DFT results

- alpha-stannous pyrophosphate, -1.5% biaxial strain in the (001) plane: MACE-MPA-0 (machine-learned potential) volume 16 Å³ per atom [observed: unstrained Sn2P2O7 (P-1): volume 15.01 Å³/atom (93 K, diffraction)]
- ordered In₀.₅Ga₀.₅P₀.₅Sb₀.₅ [Pmm2]: PET-OMAD-S (machine-learned potential) volume 27 Å³ per atom